DFT results

ScY3O6 (R-3) by r2SCAN meta-GGA => formation enthalpy -3.87 eV atom⁻¹
VRh3Ge2 (Pmn21) by r2SCAN meta-GGA => formation enthalpy -0.51 eV atom⁻¹
LuLa2Cl9 (P63/m) by HSE06 hybrid DFT => formation enthalpy -2.52 eV atom⁻¹
Fe4SrBa3O10 (C2) by r2SCAN meta-GGA => formation enthalpy -2.31 eV atom⁻¹
Rb2LiAs7 (Cm) by HSEsol => formation enthalpy -0.35 eV atom⁻¹
SrCs2Br2Cl2 (I4/mmm) by r2SCAN+rVV10 => formation enthalpy -2.41 eV atom⁻¹
FeAsO4 (Pmn21) by r2SCAN+U => formation enthalpy -1.49 eV atom⁻¹; vs experimental value: FeAsO4 (P21/c): formation enthalpy = -899 kJ/mol, or -1.553 eV/atom (298.15 K, calorimetry)
Ti2PbCBi2 (P63/mmc) by r2SCAN meta-GGA => formation enthalpy -0.41 eV atom⁻¹
Ca2BeOsN4 (I-4), no spin by r2SCAN+rVV10 => formation enthalpy -0.66 eV atom⁻¹
ZrCr3S6 (C2/m) by r2SCAN meta-GGA => formation enthalpy -1.17 eV atom⁻¹
CaBiO2Br (Cmcm) by optB86b-vdW => formation enthalpy -2.07 eV atom⁻¹
NpCl4 (I41/amd) by r2SCAN meta-GGA => formation enthalpy -2.14 eV atom⁻¹; vs experimental value: formation enthalpy = -236 kcal/mol (298 K)
Fe8Si3O16 (Cm) by r2SCAN+U => formation enthalpy -2.08 eV atom⁻¹
MnBeF4 (Cmcm) by r2SCAN+U => formation enthalpy -3.21 eV atom⁻¹
cubic PtK2Br6 by r2SCAN meta-GGA => formation enthalpy -1.16 eV atom⁻¹; vs experimental value: formation enthalpy = -1021.3 kJ/mol (298 K)
NaCaC8 (Cmmm) by r2SCAN+rVV10 => formation enthalpy 0.02 eV atom⁻¹